Q: What does DFT-PBEsol give for the (001) facet of Pb2P2S7 [C2] (21.8 Å thick film)?
A: The VBM depth below vacuum is 5.77 eV.

Q: What does DFT-PBEsol give for the (010) facet of GaIn3As4 [Cm] (10.6 Å thick film)?
A: The VBM depth below vacuum is 4.88 eV.

Q: What does DFT-PBE give for the (001) facet of pyrite-type PtSb2 [Pa-3] (6.5 Å thick film)?
A: The VBM depth below vacuum is 4.58 eV.

Task: estimate the DFT-PBE result for the (11-20) facet of Sn2CSi [P3m1] (3.9 Å thick film).
Answer: VBM depth below vacuum 4.53 eV

Task: estimate the DFT-r2SCAN result for the (11-20) facet of wurtzite AlSb (6.5 Å thick film).
Answer: VBM depth below vacuum 5.31 eV
As measured, AlSb (F-43m) has an ionisation energy of 5.2 eV.

Task: estimate the DFT-PBEsol result for the (110) facet of cubic diamond (C) (5.0-Å-thick slab passivated with hydrogen).
Answer: VBM depth below vacuum 3.48 eV

Q: What does PBE+D3(BJ) give for a 2D form of 3R-MoSSe [R3m] (1 ML) (remark: doubtful)?
A: The VBM depth below vacuum is 6.01 eV.

Task: estimate the DFT-PBE result for the (11-20) facet of Ge2SiC [R3m] (3.5 Å thick film).
Answer: VBM depth below vacuum 4.90 eV

Q: What does DFT (LDA) give for a sheet of PtSSe [P21/m] (2 layers)?
A: The VBM depth below vacuum is 5.57 eV.

Task: estimate the optB88-vdW result for a 2D form of ScSbSe2Te [R3m] (1 ML) (remark: doubtful).
Answer: VBM depth below vacuum 6.49 eV

Q: What does DFT-PBE give for the (010) facet of GaAlSc4N6 [C2/m] (13.8 Å thick film)?
A: The VBM depth below vacuum is 3.33 eV.

Task: estimate the DFT-r2SCAN result for a (100) film of PaSb2 (about 9 Å thick).
Answer: VBM depth below vacuum 4.43 eV

Task: estimate the rev-vdW-DF2 result for a neutral sulfur vacancy defect (VS) in a sheet of Ga2SeS (36-atom simulation cell) (remark: doubtful).
Answer: VBM depth below vacuum 5.82 eV

Task: estimate the PBEsol+D3 result for the (001) facet of SnGeO4 [I41/a] (10.9 Å thick film).
Answer: VBM depth below vacuum 7.72 eV

Q: What does PBE0@PBE give for the (010) facet of orthorhombic BaCl2 [Pnma] (7.0 Å thick film)?
A: The VBM depth below vacuum is 8.46 eV.

Q: What does DFT (LDA) give for the (110) facet of ZnTe (6.4 Å thick film)?
A: The VBM depth below vacuum is 5.33 eV.
In the lab, it shows an ionisation energy of 5.76 eV ((110) face).

Task: estimate the DFT-PBEsol result for the (110) facet of SnTiSe4 [Imma] (7.8 Å thick film).
Answer: VBM depth below vacuum 5.72 eV

Q: What does vdW-DF2 give for the (001) facet of t-NbLaO4 (5.7 Å thick film)?
A: The VBM depth below vacuum is 6.92 eV.

Q: What does HSE03 give for the (100) surface of Sc3InN4 [I4/mmm] (9.0 Å film)?
A: The VBM depth below vacuum is 4.38 eV.

Task: estimate the HSEsol result for the (0001) facet of hexagonal Y2O3 [P-3m1] (5.8 Å thick film).
Answer: VBM depth below vacuum 7.47 eV

Task: estimate the DFT-PBE result for the (11-20) surface of ZnGeAs2 [R3m] (8.0 Å film).
Answer: VBM depth below vacuum 4.86 eV

Task: estimate the PBE+D3(BJ) result for the (110) facet of AgLiTe [F-43m] (9.2 Å thick film).
Answer: VBM depth below vacuum 4.38 eV

Task: estimate the DFT (LDA) result for a 2D form of Bi2MnTe4 [R-3m] (1 ML).
Answer: VBM depth below vacuum 4.84 eV

Task: estimate the r²SCAN+rVV10 result for a 2D form of ε-MoO3 (2-layer-thick film).
Answer: VBM depth below vacuum 8.85 eV
In the lab, MoO3 (Pnma) shows an ionisation energy of 9.5 eV.